Simulation summary

crystal; space group; system; method; result; experimental value
hexagonal KAgF2; P6_3/mmc; -; r2SCAN; "min. optical phonon freq. at Γ (imag. as negative) 32.83 cm^-1; one-third of the trace of the high-frequency dielectric tensor 2.553; static refractive index n(0) averaged over directions 1.598; birefringence n∥ − n⊥ relative to the optic axis -0.033"; -
monoclinic In2AgZn; Pm; -; PET-OMAD-S (machine-learned potential); cell volume per atom 20.2 Å³ per atom; -
triclinic Na2PtI4Br2; P-1; -; HSE06+D3(BJ); "hole conductivity effective mass (directional harmonic mean) 0.557 m_e; modulus of rigidity (Hill average) 8.82 GPa; polycrystalline Young's modulus (Hill) 22.77 GPa; frequency of the highest optical mode at Γ in the computed cell 228.8 cm^-1; Na2PtI6–Na2PtBr6 mixing energy (R-3 endmembers as reference) 7.776 meV/atom; isotropic Poisson ratio (VRH) 0.290"; -
rhombohedral LiInGe2O6; R3; -; r2SCAN+rVV10; hole conductivity effective mass (directional harmonic mean) 2.088 m_e; -
antiperovskite Mg3NSb; -; +1.6% biaxial strain in the (001) plane; LDA; calculated band gap 0.64 eV; Mg3NSb (Pm-3m): smallest direct gap = 1.3 eV (film, 295 K, optical absorption onset)
CaMgAl2; Fm-3m; -; r2SCAN; "mass per unit volume 2.273 g/cc; average nearest-neighbour interatomic distance 3.039 Å; length of lattice vector a 7.019 Å; average of the 8 shortest interatomic distances from the Al site 3.039 Å"; -
Ta2Pd; P4/nmm; -; EAM (force field); "modulus of rigidity (Hill average) 54.23 GPa; polycrystalline Young's modulus (Hill) 147.5 GPa; elastic tensor component C11 217.2 GPa; elastic tensor component C12 157.8 GPa; elastic tensor component C13 156.3 GPa; elastic tensor component C33 207.8 GPa"; -
tetragonal BSi2P; I-42d; at 6 GPa; PBEsol+D3; min. optical phonon freq. at Γ (imag. as negative) 184.5 cm^-1; -